Computed values

When tetragonal CaCsP [P4/nmm] is calculated with LAK, the volume is 35.0 Å³ per atom.
We ran DFT-r2SCAN on monoclinic HfSr3O5 [C2] and found that its volume is 15.9 Å³ per atom.
When Mn4Si [Pm-3m] is calculated with DFT-r2SCAN, the volume is 18.2 Å³ per atom.
When PdCr2Se4 [C2/m] is calculated with r2SCAN+rVV10, the volume is 19.3 Å³ per atom.
When monoclinic MnBiF6 [C2/m] is calculated with r2SCAN+U+rVV10, the volume is 12.5 Å³ per atom.
When orthorhombic Ga2ZnGeN4 [Cmc21] is calculated with DFT-r2SCAN, the volume is 11.3 Å³ per atom.
We ran DFT-r2SCAN on monoclinic GaTaZrHf2Si [C2] and found that its volume is 18.5 Å³ per atom.
We ran DFT-r2SCAN on trigonal BiSbS [P3m1] and found that its volume is 29.9 Å³ per atom.
When MnSc2N3 [C2/m] is calculated with DFT-r2SCAN, the volume is 10.8 Å³ per atom.
We ran r2SCAN+U on trigonal FeMn2LuSr2O9 [P-3c1] and found that its volume is 11.1 Å³ per atom.
We ran r2SCAN+U on tetragonal TiCa4O5 [I-4] and found that its volume is 13.1 Å³ per atom.
We ran DFT-r2SCAN on orthorhombic W2LaN3 [Cmmm] and found that its volume is 13.3 Å³ per atom.
When monoclinic SnTa4As5 [C2/m] is calculated with r2SCAN+rVV10, the volume is 18.7 Å³ per atom.
We ran DFT-r2SCAN on tetragonal Co2Ta5C5 [I4/mmm] and found that its volume is 11.2 Å³ per atom.
When monoclinic triiron tetraoxide [C2/m] is calculated with r2SCAN+U, the volume is 10.8 Å³ per atom. In the lab, Fe3O4 (Fd-3m) shows a volume of 10.49 Å³/atom (diffraction).
We ran r2SCAN+U on monoclinic VSnMnO6 [P2/c] and found that its volume is 10.6 Å³ per atom.
When triclinic ZnRu2Ba2Sb4 [P-1] is calculated with DFT-r2SCAN, the volume is 28.2 Å³ per atom.
When hexagonal Be17Mo2 [P63/mmc] is calculated with DFT-r2SCAN, the volume is 8.5 Å³ per atom.
When Ba3WAs4 [P-421c] is calculated with DFT-r2SCAN, the volume is 32.5 Å³ per atom.
When monoclinic Mo3Te5 [Cm] is calculated with r2SCAN+rVV10, the volume is 25.8 Å³ per atom.
We ran DFT-r2SCAN on Mn3B [I-4] and found that its volume is 10.2 Å³ per atom.
We ran r2SCAN+U on monoclinic V2NbO6 [P21/c] and found that its volume is 10.6 Å³ per atom.
When Na2SnTe2S [Cmc21] is calculated with r2SCAN+rVV10, the volume is 33.7 Å³ per atom.
We ran DFT-r2SCAN on tetragonal Mn2LaP4 [I4/mmm] and found that its volume is 17.4 Å³ per atom.